MgMnBr4 (P2/m) by r2SCAN+U+rVV10 → volume per atom 27 Å³ per atom
CaBi7Ti6O24 (P1, #1) by r2SCAN → volume per atom 13 Å³ per atom
CsCeS2F (P21/m) by r2SCAN+rVV10 → volume per atom 30 Å³ per atom
Rb3Nb6SBr17 (C2/c, #15) by r2SCAN+rVV10 → volume per atom 28 Å³ per atom [experiment: volume 28.09 Å³/atom (diffraction)]
NaBiCoCl6 (P-31c, #163) by r2SCAN+U+rVV10 → volume per atom 25 Å³ per atom
Sc11Ir4Ga9 (Cmmm) by r2SCAN → volume per atom 18 Å³ per atom
NaCeVO5 (C2/c, #15) by r2SCAN → volume per atom 15 Å³ per atom
YCuSnS3 (Cmcm, #63) by r2SCAN → volume per atom 21 Å³ per atom
HfMo2 (Fd-3m) by r2SCAN → volume per atom 18 Å³ per atom [experiment: volume 18.13 Å³/atom (diffraction)]
SrNb3S6 (P63/mcm) by r2SCAN → volume per atom 22 Å³ per atom
BaPd3Ga (Cm, #8) by r2SCAN → volume per atom 21 Å³ per atom
Ca3Pd5Zn6 (Pmmn) by r2SCAN → volume per atom 18 Å³ per atom
Gd3CuAl3Ge2 (P-62m) by r2SCAN → volume per atom 20 Å³ per atom
Hg5At2 (C2/m, #12) by r2SCAN+rVV10 → volume per atom 32 Å³ per atom
Y12Ni6Zn (Im-3, #204) by r2SCAN → volume per atom 24 Å³ per atom
Sc7Ni2Te2 (Imm2, #44) by r2SCAN → volume per atom 22 Å³ per atom